Simulation summary

* SiO2 in the CHA framework with NH at 1 bridging sites: PBE-D3 static dielectric constant (k value) 2.95, binding energy of H2O 47.6 kJ mol⁻¹, ρ 1.49 g/cc
* Hg4LiPo5 (space group I-4): r²SCAN+rVV10 ρ 8.48 g/cc, crystal binding energy relative to isolated atoms 1.79 eV/atom, density of states at the Fermi energy 0.377 per eV per atom
* SnNa2Cl6 (space group R-3): r²SCAN+rVV10 electron density-of-states effective mass 1.25 m_0, lightest principal electron mass 1.12 m_0, largest principal value of the conduction-band effective mass tensor 1.65 m_0, splitting between the lowest and next conduction bands at the conduction band minimum 3.55 eV, DOS effective mass m_d* for holes 8.42 m_0, smallest principal effective mass of holes 2.15 m_0
* BN: monolayer hexagonal BN with 2 O added, and 1 B and 2 N removed, structure 2f0f25: PBEsol total energy change from the initial state -2.38 eV
* ZrSeS (space group C2/m): r²SCAN+rVV10 calculated VBM–CBM gap 1.1 eV [experiment: ZrSeS (alloy, P-3m1): band gap 1.32 eV (optical absorption)]
* half-Heusler NiVSb(110) surface: learned potential, on a structure that it relaxed and DFT didn't MLIP adsorption energy of H (MLIP-relaxed structure, no DFT relaxation) -0.71 eV, OH adsorption energy from a machine learning potential (structure relaxed with that potential, not DFT) -1.53 eV, adsorption energy difference (H minus OH) from a machine-learning interatomic potential at its own optimized geometry without DFT reoptimization 0.82 eV
* Eu2O2Te (space group I4/mmm), face: (0 0 1): a learned potential, on slabs that it relaxed and DFT didn't mean surface energy γ of the equilibrium morphology (slabs relaxed by ML force field, not by DFT) 0.83 J m-2, Wulff area fraction of the main facet family from slabs relaxed with a machine-learning potential but not with DFT 82 %, equilibrium morphology flatness from MLFF-optimised slabs without DFT re-optimisation 1.38, elongation of the Wulff construction from slabs optimized with a machine learning interatomic potential but not with DFT 1, ECS sphericity from MLFF-relaxed slabs without DFT relaxation 0.87, area fraction of {001} facets in the Wulff shape (MLIP-relaxed slabs, no DFT relaxation) 8 %
* LiCaPtSn (space group F-43m), (100) surface: r²SCAN (remark: perhaps lowered by a distortion) γ_surf 0.7 J m-2
* ScBaKSi2O7 (space group P2_1/m): r²SCAN cell volume per atom 14 Å³/atom
* NiZrP(10-12) surface (space group P6_3/mmc): RPBE RPBE ΔE_ads(*N) -1.59 eV
* Al23O27N5 (space group R3m): r²SCAN shallow-donor binding energy in the hydrogenic effective-mass approximation 78.44 meV, effective Bohr radius of a hydrogenic donor 9.7 Å, total (electronic + ionic) dielectric constant ε_0 for screening of a point charge 9.4
* TiLa2TeS4 (space group Pnma): r²SCAN+rVV10 cell volume per atom 24 Å³/atom
* BaSrPt (space group F-43m), (211) surface: GGA-PBE γ_surf 0.5 J m-2
* TcBi2YO8 (space group C2/m): r²SCAN E_form -2.0 eV/atom
* CsN3(20-1) surface (space group C2/m): r²SCAN+rVV10 γ_surf 0.3 J m-2
* SnPd6Ca (space group P4/mmm): r²SCAN, with faces that a learned potential relaxed and DFT didn't formation energy of a 5 nm nanoparticle from MLIP-relaxed slabs (no DFT relaxation) -0.299 eV/atom